Simulation summary

1. Al3GaO6 [R-3], +1% biaxial strain in the (0001) plane: DFT-PBEsol volume 9 Å³/atom
2. Ga₂NP [Pm, #6]: SevenNet-0 (machine-learned potential) volume 17 Å³/atom
3. Ge₃N₄ [P31c, #159], at a pressure of 8 GPa: r2SCAN+D3(BJ) volume 12 Å³/atom
4. GeSiBi₂Cl₂ [Pmm2, #25]: PBE+D3(BJ) volume 30 Å³/atom
5. Nb₂S₂TeSe [R3m, #160], +0.75% isotropic strain within the (0001) plane: PBE+D3(BJ) volume 21 Å³/atom
6. HfGeSi2O8 [I-4m2]: MACE-MPA-0 (machine-learned potential) volume 10 Å³/atom
7. ReMo₃S₄Se₄ [P3m1, #156]: PBE+D3(BJ) volume 18 Å³/atom
8. delta-TiN, +2% isotropic strain within the (110) plane: PET-MAD-S 1.6 (machine-learned potential) volume 10 Å³/atom [experiment: unstrained TiN (Fm-3m): volume = 9.49 Å³/atom (diffraction)]
9. TaNbCo₄ intermetallic [R-3m, #166], uniaxial [1-100] strain of -2%: DFT-PBEsol volume 12 Å³/atom
10. MgCdSSe [P3m1, #156]: DFT-PBEsol volume 25 Å³/atom
11. ZnGa₂Te₄ (zinc gallium telluride) [Aem2, #39]: PET-OMat-S (machine-learned potential) volume 32 Å³/atom
12. RhCu [Pm-3m]: PET-OMat-S (machine-learned potential) volume 13 Å³/atom